Simulation summary

According to GGA-PBE, wurtzite ZnS has an a-axis lattice constant of 3.848 Å and a length of lattice vector c of 6.310 Å. When ZnS (P63mc) is measured, a = 3.82, c = 6.25 Å (wurtzite).
According to r2SCAN+D3(BJ), In substituting for Mo (site 1 of 3) in NbMo3S8 (space group Pmm2) (1 in 6) has an a-axis lattice constant of 3.286 Å, a b of 12.10 Å, a length of lattice vector c of 5.698 Å, an average bond length at the dopant site (6 nearest neighbors) of 2.560 Å and a volume change per atom of 4.124 %.
At the GGA-PBE level, ordered W0.5Mo0.5Al5 (space group P312, no. 149) shows an a-axis lattice constant of 4.912 Å and a length of lattice vector c of 8.880 Å.
At the GGA-PBEsol level, Ta6NbRu5Cu2 (space group Pm) shows an a-axis lattice constant of 6.783 Å, a b of 3.036 Å and a length of lattice vector c of 10.71 Å.
According to r²SCAN, Ge substituting for Al in B2 IrAl (space group Pm-3m) (3.12% Ge) has an a-axis lattice constant of 2.995 Å, an average bond length at the dopant site (8 nearest neighbors) of 2.579 Å and a volume change per atom of 0.212 %.
According to rev-vdW-DF2, the As(Te) defect (site 1 of 3) in ordered MoSe0.5Te1.5 (space group P3m1, no. 156) (1/12 substitution) has an a-axis lattice constant of 3.476 Å, a length of lattice vector c of 13.46 Å, an average bond length at the dopant site (3 nearest neighbors) of 2.586 Å and a volume change per atom of -2.436 %.
According to GGA-PBEsol, a (001) surface slab of Ba2SnO4 (film thickness ~13 Å) has an a-axis lattice constant of 4.163 Å, a mean nearest-neighbour (NN) spacing of 2.257 Å and a height difference Δz between the highest and lowest atoms of 10.75 Å.
According to PBE+D3(BJ), Hg2GeO4 (space group Fddd, no. 70) has an a-axis lattice constant of 6.748 Å, a b of 10.96 Å and a length of lattice vector c of 11.54 Å. As measured, it has a = 6.603, b = 10.596, c = 11.485 Å (on the paper's own axes).
According to GGA-PBE, a vanadium atom occupying a Hf lattice site in Zr2HfSiO8 (space group Cmmm, no. 65) (1/4 substitution) has an a-axis lattice constant of 6.670 Å, a b of 6.642 Å, a length of lattice vector c of 6.231 Å, an average bond length at the dopant site (6 nearest neighbors) of 2.000 Å and a volume change per atom of -1.386 %.
According to GGA-PBEsol, Ge substituting for Si (site 1 of 2) in Pd2Si (space group P-62m) (5.56% Ge) has an a-axis lattice constant of 6.469 Å, a length of lattice vector c of 3.456 Å, an average bond length at the dopant site (9 nearest neighbors) of 2.616 Å and a volume change per atom of 0.358 %.
According to GGA-PBEsol, RhPtAl2 (space group P4/mmm, no. 123) (biaxially strained by -2.25% in the (001) plane) has an a-axis lattice constant of 3.020 Å and a length of lattice vector c of 6.007 Å.
According to GGA-PBEsol, Y2Al3N5 (space group R-3m, no. 166) has an a-axis lattice constant of 3.127 Å and a length of lattice vector c of 37.83 Å.